DFT-PBE run on ordered Sr0.5Ca0.5CuO2 in P4/mmm, tetragonal, under biaxial strain of +1% in the (001) plane finished: volume = 13.3 Å³/atom
LAK run on Mg2Bi2O7 in C2/m finished: volume = 15.0 Å³/atom
PET-OMAD-S (machine-learned potential) run on Mg2AgZn in Fm-3m, at 8 GPa finished: volume = 15.7 Å³/atom
SCAN run on zinc-blende HgSe finished: volume = 29.1 Å³/atom; vs observed: volume 28.15 Å³/atom (diffraction)
PET-OMat-S (machine-learned potential) run on Ba2MnFeO6 in P4/mmm, tetragonal finished: volume = 13.0 Å³/atom
DFT-PBE run on Nb9Os4Fe2 in Cmm2, orthorhombic finished: volume = 16.3 Å³/atom
MACE-MPA-0 (machine-learned potential) run on ScInN2 in C2/m, +0.75% biaxial strain in the (001) plane finished: volume = 12.3 Å³/atom
DFT-r2SCAN run on rutile HfO2 finished: volume = 12.6 Å³/atom; vs observed: HfO2 (P21/c): volume 11.53 Å³/atom (diffraction)
DFT-PBE run on ordered CdS0.5Se0.375Te0.125 in Pm, monoclinic finished: volume = 28.6 Å³/atom
TPSS run on AlBN2 in R3m, rhombohedral finished: volume = 8.3 Å³/atom
rev-vdW-DF2 run on ZrMoSe3Te in P3m1, trigonal finished: volume = 23.5 Å³/atom
DFT-PBE run on FeB5Si4 in R3m, rhombohedral finished: volume = 11.4 Å³/atom
PET-OMat-S (machine-learned potential) run on Si8C3Ge5 in Cm, monoclinic, under biaxial strain of +1.2% in the (001) plane finished: volume = 17.3 Å³/atom
PET-MAD-S 1.6 (machine-learned potential) run on TaWCrC in P-3m1, trigonal finished: volume = 13.1 Å³/atom
DFT-PBEsol run on ordered Zn0.5Cd0.5O in P4/mmm, tetragonal, under biaxial strain of +1.2% in the (100) plane finished: volume = 11.6 Å³/atom
DFT-r2SCAN run on Ti6GaSb in P-6m2 finished: volume = 17.0 Å³/atom
DFT-PBEsol run on stannite-type Cu2ZnGeSe4, under biaxial strain of +1% in the (001) plane finished: volume = 21.6 Å³/atom; vs observed: unstrained Cu2ZnGeSe4 (I-42m): volume 21.73 Å³/atom (diffraction)
EAM (force field) run on Fe2PdNi in P4/mmm, tetragonal, under biaxial strain of -1.5% in the (001) plane finished: volume = 12.4 Å³/atom
DFT-PBEsol run on TiNb5C5 in Cm, monoclinic finished: volume = 11.8 Å³/atom
DFT (LDA) run on α-LiGaO2 in R-3m finished: volume = 8.5 Å³/atom; vs observed: LiGaO2 (Pna21): volume 10.75 Å³/atom (diffraction)
DFT-PBE run on Ti2YScO6 in P3m1, trigonal finished: volume = 11.4 Å³/atom
DFT (LDA) run on cinnabar-type HgO in P3121, trigonal finished: volume = 13.9 Å³/atom; vs observed: HgO (Imm2): volume 16.13 Å³/atom (diffraction)
PET-MAD-S 1.6 (machine-learned potential) run on Nb4MoCN4 in R3m, at 7.5 GPa finished: volume = 10.6 Å³/atom
AM05 run on MgHg2O3 in Cmc21 finished: volume = 15.1 Å³/atom